Computed values

Compound	Space group	Case	experiment	Theory	Remark	Result
cubic diamond (C)	-	(111)-oriented surface, d_slab = 10.3 Å, hydrogen termination	bulk C (diamond, Fd-3m): band gap = 5.47 eV	HSE06@PBE	-	calculated band gap 3.45 eV
GaAlP₂	R3m	(112̄0)-oriented surface, film thickness 11.6 Å	-	PET-OMat-S (machine-learned potential)	-	surface energy 0.82 J/m2
BaMnGe	P4/nmm	-	-	DFT-LDA	doubtful: this method may have relaxed the cell to another structure than the given one	net moment 0.71 μB/atom
AlIn5P5As	P1	-	-	GGA-PBE	-	mean distance from Al to its 4 nearest neighbours 2.429 Å
LuNbO4	P21	-	-	MACE-MPA-0 (machine-learned potential)	-	shear modulus (Hill average) 79.91 GPa; Young's modulus (Hill average) 208.8 GPa; highest zone-centre vibration of the computed cell 733.2 cm⁻¹; Poisson's ratio (Hill average) 0.306; longitudinal speed of sound in a polycrystal 6.114 km/s; transverse speed of sound in a polycrystal 3.232 km/s
C54 TiGe₂	Fddd	(010)-oriented surface, film thickness 10.8 Å	-	PET-OMAD-S (machine-learned potential)	-	surface energy 1.59 J/m2
Mo₂SSeTe₂	Cm	neutral S monovacancy (V(S)) (site 2 of 2), 24-atom simulation cell	-	rVV10	-	calculated gap between filled and empty levels 0.145 eV
orthorhombic SrCuO₂	-	(001)-oriented surface, film thickness 8.0 Å	-	GGA-PBE	-	ionization energy 3.95 eV
SnSiGe₂	I4̄2d	-	-	LAK	-	energy of formation 0.07 eV/atom
InAlP₂	R3m	(112̄0)-oriented surface, film thickness 6.0 Å	-	HSE	-	ionization energy 5.94 eV
ScCoTeSe	P3m1	(112̄0)-oriented surface, film thickness 3.7 Å	-	DFT-LDA	-	density of states within about 0.2 eV of the Fermi level 1.161 states/eV per atom
Co2HfSi2	I4/mmm	(100) surface, 7.5 Å film	-	GGA-PBE	-	surface energy 2.57 J/m2
H₄SnN₂F₂	C2/m	sheet, 2 monolayers	-	vdW-DF-C09	-	mean electron mass 0.41 m_e
WTiSi₂	P6̄m2	(010)-oriented surface, film thickness 7.4 Å	-	DFT-LDA	doubtful: it includes the strain energy of another functional's geometry	surface energy 2.50 J/m2
MoW₃Ge₄Si₄	I4mm	In incorporated on the Si sublattice (In(Si)) (next to 5 Ge, 1 Mo and 4 W), 5% In doping	-	GGA-PBEsol	-	lattice constant a 4.611 Å; lattice constant c 16.09 Å; mean distance from the doped site to its 10 nearest neighbours 2.741 Å; change in volume per atom 1.005 %
PdZn	R3̄m	-	-	GGA-PBEsol	-	density of states within about 0.4 eV of the Fermi level 0.394 states/eV per atom
SnSiO₄	C222₁	-	-	SevenNet-l3i5 (machine-learned potential)	-	lowest optical phonon at the zone centre (negative if imaginary) 50.34 cm⁻¹
Cd2Mg3ZnO6	P1	-	-	r²SCAN	-	hole mass (harmonic mean over directions) 1.088 m_e; energy of mixing from CdZn2O3 and CdMg2O3 in the R3 structure -1.703 meV/atom
Bi₂Te₂Se	R3̄m	sheet, 3 monolayers	-	PBE+D3(BJ)	-	ionization energy 4.99 eV
Cs₂HfS₃	P2₁/m	-	-	PET-OMAD-S+D3(BJ) (machine-learned potential)	-	volume 27.0 Å³/atom
Al2PAs	R3m	(11-20) surface, 17.9 Å film	-	PET-OMat-S (machine-learned potential)	-	surface energy 0.77 J/m2
Mo₆IrPt	Pm3̄	Ag incorporated on the Pt sublattice (Ag(Pt)), 1-in-4 replacement	-	PET-OMAD-S (machine-learned potential)	-	substitution energy 1.97 eV
AlP	-	sheet	-	GGA-PBEsol	-	mean distance to the nearest neighbour 2.267 Å; height between the outermost atoms 0.000 Å; mean distance from Al to its 3 nearest neighbours 2.267 Å
Ta₅AuS	F4̄3m	-	-	MACE-MPA-0 (machine-learned potential)	-	energy of formation -0.34 eV/atom